DFT results

mBEEF predicts that Ga2Al3PAs4 in Imm2, orthorhombic has a hole mass (harmonic mean over directions) of 0.238 m_e.

SCAN gives a neutral Au interstitial in NaAuO2 in P21/m (32-atom cell) a calculated widest gap near the Fermi level of 1.417 eV and a calculated gap between filled and empty levels of 0.000 eV.

AK13 gives neutral Li_i in HfZr3O8 in I-42m, tetragonal (24-atom supercell) a net spin moment of the cell of 1 μB, a largest spin moment on one atom of 0.192 μB and a median energy of the optical transitions of 5.708 eV.

HISS predicts that an atomically thin sheet of AgBrCl in Cm, monoclinic (2L) (remark: doubtful) has a work function of 7.0 eV.

r2SCAN predicts that the neptunium monosulfide(001) surface in Fm-3m, cubic (5.4 Å thin film) has a density of states within about 0.2 eV of the Fermi level of 0.562 states/eV per atom, a spin polarisation near the Fermi level of 1.85 % and a largest spin moment on one atom of 3.990 μB.

HSE06 gives the Sc3BiTe2(110) surface in I4/mmm, tetragonal (8.8 Å thin film) a density of states within about 0.2 eV of the Fermi level of 0.390 states/eV per atom.

r2SCAN predicts that Zr_Hf in HfPdCuGa in F-43m, cubic (substitution level 1/8) has a density of states within about 0.4 eV of the Fermi level of 0.353 states/eV per atom.

HSE06 gives the RuNi2Cu2(0001) surface in R-3m, rhombohedral (10.2 Å thin film) a density of states within about 0.2 eV of the Fermi level of 0.440 states/eV per atom.

HSE06 gives the SrAgVTe3(001) surface in P2_1/m, monoclinic (9.4 Å thin film) a net magnetic moment of 0.3 μB/atom.

r2SCAN+rVV10 gives the LaCrOSe2(010) surface in C2/m, monoclinic (3.9 Å thin film) a work function of 4.9 eV.

PET-OMat-S (machine-learned potential) gives Si_In (site 1 of 3) in ScInN2 in Pm, monoclinic (substitution level 1/6) a substitution energy of -0.6 eV.

PBEsol+D3(BJ) predicts that In3Au2SbP4 in Cm, monoclinic has a density of states within about 0.4 eV of the Fermi level of 0.469 states/eV per atom.

vdW-DF-C09 gives neutral P_Ni in La2Ir3NiP4 in P-4m2, tetragonal (40-atom supercell) a density of states within about 0.4 eV of the Fermi level of 0.420 states/eV per atom.

r2SCAN predicts that W substituting for Mo in TiNbMo in P3m1 (1 in 9) has a lattice constant a of 4.500 Å, a lattice constant c of 2.855 Å, a mean distance from the doped site to its 8 nearest neighbours of 2.773 Å and a change in volume per atom of 0.016 %.

N12 gives a neutral Ta-on-Mo antisite in TaMoS2Se2 in Pmc21 (24-atom cell, from the pure elements) (remark: doubtful: it includes the strain energy of another functional's geometry) a formation energy of -0.4 eV.

PBEsol predicts that Cd_Cu in MgCu2SnTe4 in P-42m, tetragonal (doped with 12.5% cadmium) has a density of states within about 0.4 eV of the Fermi level of 0.176 states/eV per atom.

rev-vdW-DF2 gives Sn_V in CV2 in P-3m1, trigonal (doped with 16.7% tin) (remark: doubtful: the average over energy may be far from the value at the Fermi level itself, and can even change the other way) a density of states within about 0.4 eV of the Fermi level of 0.593 states/eV per atom.

optB88-vdW predicts that In substituting for Ge in CaNiGe in P4/nmm (1 in 8) (remark: doubtful: it includes the strain energy of another functional's geometry) has a substitution energy of 0.7 eV.

When LaCoIn5 (P4/mmm) is measured, a = 4.64 Å (single crystal, single-crystal X-ray diffraction). r2SCAN predicts that LaCoIn5 in P4/mmm, tetragonal has a lattice constant a of 4.634 Å and a lattice constant c of 7.637 Å.

MS-B86bl predicts that Ag_Cd in γ-H2CdO2 (substitution level 1/6) has a net spin moment of the cell of 0.999 μB and a largest spin moment on one atom of 0.470 μB.

HSE12s+SOC predicts that the (11-20) surface of Zn4S3Te in R3m (5.9 Å film) has a calculated smallest direct gap of 2.901 eV.

HSE06 predicts that neutral V_Cl (1-fold site) in TlZnCl3 in C2/m, monoclinic (30 atoms per supercell, pure elements as reference) (remark: doubtful: it includes the strain energy of another functional's geometry) has a formation energy of 3.4 eV.

SG4 gives the B3NPAs(010) surface in Cm, monoclinic (8.9 Å thin film) an electron affinity of 4.3 eV.

r2SCAN predicts that Sc2Au2Zn3 in C2/m, monoclinic has a shortest distance between two atoms of 2.451 Å.